First-principles data

PbO, sheet; HSE06; computed minimum direct band gap: 3.347 eV
Li2O (space group Fm-3m), at 6 GPa; HSE06@PBE; computed minimum direct band gap: 7.631 eV
trigonal ordered In0.5Ga0.5N (space group P3m1); HSE06; computed minimum direct band gap: 1.064 eV [measured: In0.5Ga0.5N (alloy, wurtzite, P63mc): band gap = 1.75 eV (film, 295 K, optical absorption)]
LaYAl2O6 (space group R32), +3.6% uniaxial strain along [11-20], other dimensions held; LDA (remark: doubtful: the cells may differ in a second way, such as a distortion that only some of them made, so their differences needn't come from the stated change); computed minimum direct band gap: 4.163 eV